With MEAM (force field), we obtain for 2H-SiC (space group P63mc) (at 5 GPa) a cell volume per atom of 10 A^3/atom. Experimentally, SiC (P63mc) at ambient pressure has a volume of 10.34 Å³/atom (diffraction).
Calculations on tetragonal In<sub>2</sub>BAlN<sub>4</sub> (space group I-4) with r2SCAN yield a cell volume per atom of 11 A^3/atom.
Calculations on hexagonal ScPbPBr<sub>2</sub> (space group P-6m2) (at 4.5 GPa) with rVV10 yield a cell volume per atom of 31 A^3/atom.
With PBEsol, we obtain for orthorhombic Hf<sub>2</sub>TiO<sub>6</sub> (hafnium titanium oxide) (space group Immm) (at 2 GPa) a cell volume per atom of 10 A^3/atom.
With rigid-ion Morse (force field), we obtain for tetragonal Sr<sub>2</sub>ZrTiO<sub>6</sub> (strontium zirconium titanium oxide) (space group I4/m) a cell volume per atom of 13 A^3/atom.
With r2SCAN, we obtain for tetragonal SrSnTi<sub>2</sub>O<sub>6</sub> (strontium tin titanium oxide) (space group P4mm) a cell volume per atom of 12 A^3/atom.
Calculations on cubic SrTl intermetallic (space group Pm-3m) (-1.2% biaxial strain in the (001) plane) with PBE yield a cell volume per atom of 35 A^3/atom. When unstrained SrTl (Pm-3m) is measured, the volume is 32.58 Å³/atom (diffraction).
With SevenNet-0 (machine-learned potential), we obtain for rhombohedral Ba<sub>2</sub>HgGa<sub>2</sub>O<sub>6</sub> (barium mercury gallium oxide) (space group R-3m) a cell volume per atom of 18 A^3/atom.